First-principles data

LDA predicts that ScAlO3 in P21/m has a ΔHf of -3.62 eV per atom. r2SCAN+rVV10 gives MnZnSe2 in P-4m2, tetragonal (remark: not the ground state) a ΔHf of -0.71 eV per atom. PET-MAD-S 1.6 (machine-learned potential) gives CaScZn4 in Pmmm, orthorhombic a ΔHf of -0.34 eV per atom. HSE06 predicts that Zr4Si2CN in P-3m1, trigonal has a ΔHf of -1.05 eV per atom. MS-B86bl predicts that Ca3Fe2CuO6 in C2/m, monoclinic (remark: doubtful: it includes the strain energy of another functional's geometry) has a ΔHf of -1.86 eV per atom. LDA+SOC gives CaMgBiH in P4/nmm, tetragonal a ΔHf of -0.61 eV per atom. HSE06 predicts that ordered In0.25Al0.25Ga0.5As0.25Sb0.75 in Pm, monoclinic has a ΔHf of -0.27 eV per atom. SCAN predicts that MgSbS2Br in C2/m has a ΔHf of -1.05 eV per atom. LDA predicts that Rb2AgAuTe2 in P-6m2, hexagonal (remark: doubtful: it includes the strain energy of another functional's geometry) has a ΔHf of -0.62 eV per atom. MS1 gives ScCuSi in P-62m (remark: doubtful: it includes the strain energy of another functional's geometry) a ΔHf of -0.61 eV per atom. SOGGA predicts that Ge2Pb5C in Pmm2, orthorhombic has a ΔHf of 0.43 eV per atom. HSE06 predicts that YMgB4 in P6/mmm (2 + 2 superlattice) has a ΔHf of -0.34 eV per atom. r2SCAN predicts that Ta2V3 in Fmmm, orthorhombic has a ΔHf of 0.05 eV per atom. PET-OMat-S (machine-learned potential) gives BaTiP2 in R-3m, rhombohedral a ΔHf of -0.90 eV per atom. HSE06 predicts that Hg2ZnSTe2 in Cm, monoclinic (remark: doubtful: it includes the strain energy of another functional's geometry) has a ΔHf of -0.40 eV per atom. vdW-DF-cx gives copper germanide in Pm-3m, cubic (remark: doubtful: it includes the strain energy of another functional's geometry) a ΔHf of 0.01 eV per atom. GAM gives Ca2P in Pnnm, orthorhombic a ΔHf of -0.45 eV per atom. HSE06 predicts that ZrNbSi in Ima2, orthorhombic (remark: doubtful: it includes the strain energy of another functional's geometry) has a ΔHf of -0.76 eV per atom. HSE06 predicts that Ni2CuAl in P4/mmm, tetragonal (remark: doubtful: it includes the strain energy of another functional's geometry) has a ΔHf of -0.39 eV per atom. Measurements on Ni2CuAl (alloy, Pm-3m) find a formation enthalpy of -155.6 kJ/mol (high-temperature direct reaction calorimetry). PET-MAD-S 1.6 (machine-learned potential) gives ordered Sc0.2In0.8N in I4/m, tetragonal a ΔHf of -0.37 eV per atom. PET-OMat-S (machine-learned potential) gives ordered CaTe0.25Se0.75 in Pm-3m, cubic a ΔHf of -1.90 eV per atom. LDA gives Ti2CoGa in F-43m a ΔHf of -0.32 eV per atom. PET-OMAD-S (machine-learned potential) gives AuCu2In in P4/mmm, tetragonal a ΔHf of -0.05 eV per atom. SevenNet-0 (machine-learned potential) predicts that VPt2Al in Fm-3m, cubic has a ΔHf of -0.64 eV per atom. HSE06 predicts that Ni3InSn2 in P6/mmm, hexagonal (remark: doubtful: it includes the strain energy of another functional's geometry) has a ΔHf of -0.32 eV per atom. LDA predicts that VW3N4 in Amm2, orthorhombic (remark: doubtful: it includes the strain energy of another functional's geometry) has a ΔHf of -0.84 eV per atom. r2SCAN gives ScIn3O6 in P-6m2 a ΔHf of -2.28 eV per atom. PBEsol predicts that BaSe3 in Cmcm has a ΔHf of -1.00 eV per atom. PET-MAD-S 1.6 (machine-learned potential) gives Sn2ZnN in C2/m a ΔHf of 0.48 eV per atom. r2SCAN predicts that Sc2AlIn3Se6 in Cm has a ΔHf of -1.13 eV per atom. PBEsol gives SrCaW2O8 in I-4 a ΔHf of -2.70 eV per atom. r2SCAN+rVV10+SOC predicts that ordered HgSe0.5Te0.5 in P3m1, trigonal has a ΔHf of -0.20 eV per atom.